DFT results

Pt5Rh (space group Cmmm); MACE-MPA-0 (machine-learned potential); average volume per atom: 15.4 A^3/atom
HfRb2F4Cl2 (space group C2/m); r2SCAN; average volume per atom: 22.4 A^3/atom
CaLaYAg (space group P4mm); PBEsol; average volume per atom: 29.4 A^3/atom
ordered Ge0.25Si0.75 (space group P3m1); SevenNet-l3i5 (machine-learned potential); average volume per atom: 21.2 A^3/atom
CoCu2 (space group P-3m1); optPBE-vdW; average volume per atom: 11.8 A^3/atom
Li2ZrO3 (space group Cmmm); WC; average volume per atom: 10.8 A^3/atom
Al4In4SbAs7 (space group R3m); HSE06; average volume per atom: 26.4 A^3/atom
CdSrOTe (space group Cmc2_1); r2SCAN; average volume per atom: 26.4 A^3/atom
AuRbSe (space group Cmcm); r2SCAN; average volume per atom: 33.0 A^3/atom; vs experimental value: volume 31.76 Å³/atom (diffraction)
NaCl-type tin selenide, +1.2% [110] uniaxial strain; HSE12s; average volume per atom: 27.1 A^3/atom; vs experimental value: unstrained SnSe (Fm-3m): volume 27.27 Å³/atom (diffraction)
Ru2TiWC4 (space group Pmm2); PBEsol; average volume per atom: 9.8 A^3/atom
AuAlSe2 (space group R-3m); PET-OMat-S (machine-learned potential); average volume per atom: 23.7 A^3/atom